Computed values

| Formula | Symmetry | Case | Method | Remark | Result | lab value |
|---|---|---|---|---|---|---|
| LiSb₃O₄I₂ | Amm2 | - | PBEsol | doubtful: two programs disagree under PBEsol | orientationally averaged effective hole mass (harmonic average) 0.641 m₀ | - |
| BaCaZnAg | Amm2 | - | r2SCAN | - | electron-phonon mass enhancement parameter λ 0.351; mean free path of electrons at 300 K 6.699 nm | - |
| ZnO | I4cm | -4.5% biaxial strain in the (110) plane | CHGNet 0.3.0 (machine-learned potential) | - | mean atomic volume 13.2 A^3/atom | unstrained ZnO (P63mc): volume 11.90 Å³/atom (293 K, diffraction) |
| BaNi₂Si₂N | I4/mmm | - | PBEsol | - | elastic stiffness constant C33 252.6 GPa; elastic stiffness constant C44 60.64 GPa; Poisson's ratio (Voigt–Reuss–Hill average) 0.313; aggregate compressional wave velocity VP 5.855 km s⁻¹; transverse sound velocity vt of the polycrystalline aggregate 3.056 km s⁻¹; Debye temperature from elastic wave velocities 411.0 K | - |